At the DFT-r2SCAN level, the (001) face of Cu33Ag7 (No. 1) shows a surface energy γ of 1.36 J/m².
At the r²SCAN+rVV10 level, the (130) face of Nd3ZnO (No. 63) shows a work function of 2.96 eV.
At the DFT-r2SCAN level, Hf5BN4 (No. 87) shows a crystal elongation from the Wulff construction of 1.03, an equilibrium morphology flatness of 1, a weighted surface energy of the Wulff shape of 1.764 J/m², a formation energy ΔE_f for a 5 nm crystallite of -1.525 eV atom⁻¹ and a degree of sphericity of the equilibrium crystal habit of 0.83.
At the DFT-r2SCAN level, a fluorine interstitial in Mo2AlC MAX phase shows an interstitial fluorine binding energy of 1.77 eV, a change in cell volume induced by one extra fluorine atom of 8.3 Å³ and a net spin moment change of the simulation cell after inserting one fluorine atom of 0.00 μ_B.
According to RPBE, In32P31N (No. 215) (compare: mixture) has a GGA-RPBE atomic volume of 26.83 Å3/atom and an energy of formation E_f at the RPBE level of -0.220 eV atom⁻¹.
At the DFT-r2SCAN level, a neutral O vacancy in Ba2DySbO6 (Fm-3m) (O-rich) shows an E_form of 4.81 eV.
At the r²SCAN0 level, Sr16WSi7O32 (No. 1) shows a computed energy band gap of 3.96 eV.
At the DFT-r2SCAN level, the (211) face of spinel zinc rhodate (remark: may be polar) shows a surface energy γ of 1.90 J/m².
At the r²SCAN+rVV10 level, BiIn3Te3 (No. 8) shows a computed energy band gap of 0.00 eV.
According to DFT-HSE06, cesium monouranate (No. 139) has a computed E_g (direct) of 3.81 eV.
According to DFT-r2SCAN, interstitial O in InGaN2 (Pmc21) has an interstitial oxygen binding energy of -0.42 eV, a change in cell volume induced by one extra oxygen atom of 9.4 Å³ and a net spin moment change of the simulation cell after inserting one oxygen atom of 0.00 μ_B.
According to DFT-r2SCAN, Ni9O10 (No. 2) has a formation energy per atom of -1.13 eV atom⁻¹.
At the DFT-r2SCAN level, the (010) surface of ScIn3N4 (Cm) shows a surface energy γ of 1.56 J/m².
At the r²SCAN+rVV10 level, the (0001) surface of MgIn2Se4 (R-3m) shows an ionization potential (IP) of 5.58 eV.
At the r²SCAN+U level, CoIn7V8O28 (P1) shows a bulk modulus B of 123 GPa.
At the r²SCAN+rVV10 level, the (001) surface of CsCeCuTe4 (P4/nmm) shows a surface energy γ of 0.44 J/m².
At the DFT-r2SCAN level, Hf3In5 (No. 65) shows a bulk modulus B of 95 GPa.
According to DFT-HSE06, Cd2ZnSe3 (No. 44) has a computed energy band gap of 1.65 eV. In the lab, Cd2ZnSe3 (alloy, P63mc) shows a band gap of 1.99 eV (295 K, photoluminescence).
According to DFT-HSE06, manganese(II) antimonate (No. 150) has a V/N of 11.8 Å3/atom. In the lab, it shows a volume of 11.75 Å³/atom (diffraction).
According to DFT-r2SCAN, Cr3BO6 (No. 62) has a mass density of 4.77 g cm⁻³, a decomposition energy (negative if stable) of 20 meV/atom and a cohesion energy of 5.83 eV atom⁻¹.
According to DFT-r2SCAN, Ti2Rh5Ga (Pbam) has a mass density of 10.11 g cm⁻³, a decomposition energy (negative if stable) of -31 meV/atom, a cohesion energy of 5.77 eV atom⁻¹ and a density of states at the Fermi level of 0.56 per eV per atom.
At the DFT-r2SCAN level, MgAl6O10 (No. 8) shows a computed energy band gap of 4.50 eV.
At the r²SCAN+rVV10 level, the (001) face of LiGe2As3 (No. 9) (remark: may be polar) shows a surface energy γ of 0.70 J/m².
According to r²SCAN for the defects, against the other code's G0W0 band edges, ordered Sn0.5Ge0.5O2 (No. 65) has a p-type limit of E_F − E_V(G0W0) of 1.39 eV and an n-type doping limit below the G0W0 CBM of -1.72 eV.